Within LDA, Ge4 Ni1 Pt1 (space group P21212) (2 + 2 superlattice) is found to have an average DOS within approximately ±0.4 eV of the Fermi level of 0.387 states/eV per atom.

TaMoVCrC2 (space group Pm) (1 + 1 superlattice) was studied in r2SCAN, where its cell volume per atom equals 11.7 A^3/atom.

Mo1 Nb1 Se4 (space group R3m) (1 + 1 superlattice) was studied in r2SCAN+D3(BJ), where its cell volume per atom equals 21.0 A^3/atom.

A15 Nb3Si was studied in PBEsol, where its cell volume per atom equals 16.1 A^3/atom. As measured, Nb3Si (Pm-3m) has a volume of 18.79 Å³/atom (diffraction).

Within SOGGA, Ba1 Co2 Ga4 Mg2 Sr1 (space group P4/mmm) (2 + 2 superlattice) is found to have a cell volume per atom of 20.4 A^3/atom.

Ru1 Ta5 (space group C2/m) was studied in r2SCAN, where its computed band-gap energy equals 0.00 eV.

A 2D sheet of H1 Nb1 S2 was studied in HSE06+D3, where its IP equals 7.22 eV.

Within PBEsol, Hf2 In1 Ti2 (space group Pmmn) (2 + 2 superlattice) is found to have an E_f of -0.08 eV per atom.

Within PBEsol, TiNbC (space group P-3m1) (4 + 4 superlattice) is found to have a computed band-gap energy of 0.00 eV.

Within PBEsol, Mg1 Sb4 Sn2 Zn1 (space group P2221) (2 + 2 superlattice) is found to have an E_f of -0.05 eV per atom.

Within r2SCAN, MoFe3 (space group Cmcm) (remark: doubtful) is found to have a magnetic moment per atom of 1.66 Bohr magnetons per atom.

KTiO3 (space group C2/m) was studied in r2SCAN (remark: doubtful), where its electron effective mass equals 1.39 m_0.

Within PBEsol, Cr2 Fe1 Ga1 (space group Immm) is found to have a computed band-gap energy of 0.00 eV.

Ba2ScBiN6 (space group P4/mmm) (2 + 2 superlattice) was studied in PET-MAD-S 1.6 (machine-learned potential), where its E_f equals 0.29 eV per atom.

LaZrCo2SiGe (space group P2/c) (2 + 2 superlattice) was studied in MACE-MPA-0 (machine-learned potential), where its B_0 equals 110 GPa.

Within OFR2, Ru3 Ti4 W1 (space group P4/mmm) is found to have a cell volume per atom of 14.6 A^3/atom.